Formula; Space group; System; Functional; Result
ScCu17Ag; R3m; -; DFT-r2SCAN; formation energy 0.03 eV/atom
KBaVO4; Pnma; (2 1 0) facet; r2SCAN+rVV10; surface energy 0.64 J/m2
Ti3O3N2; Cmcm; -; DFT-r2SCAN; electronic permittivity by r2SCAN 7.75
Hg7In5; C2/m; -; DFT-r2SCAN; volume 26.2 Å³/atom
SrGaGe; P63/mmc; -; DFT-r2SCAN; "shear modulus 40 GPa; Young's modulus 95 GPa"
SrGaTaO5; C2/c; -; DFT-r2SCAN; energy of a vacancy of O in a face 3.67 eV
Mg2ZnS3; Cmc21; -; a hybrid's calculation of manganese's light (HSE06 ΔSCF on r2SCAN+U's structure, scaled to measurement); energy of Mn²⁺'s emission 2.212 eV
MnFe4B2P; I4/mcm; -; DFT-r2SCAN; volume 9.7 Å³/atom
Tl3ScSe3; P21/m; -; DFT-r2SCAN; magnetic moment 0.00 μB/atom
K2Ag2Zn15; R-3m; neutral missing Zn atom (v_Zn); DFT-r2SCAN; change of the net moment by a vacancy 0.00 μB
Mg2Cd2Te3Se; P-4m2; (1 0 0) facet; r2SCAN+rVV10; surface energy 0.44 J/m2
Zr2O; P312; -; r2SCAN+rVV10; volume 15.9 Å³/atom